Calculated properties

crystal	space group	method	spin magnetic moment of Cr [Bohr magnetons]	observed
Cr2K3P3S12	P2_1/c, #14	vdW-DF2	2.69	-
B1 chromium mononitride	-	r²SCAN-L	2.23	ordered moment 2.4 μB (for Cr, in the orthorhombic phase below the Néel point, by neutron diffraction)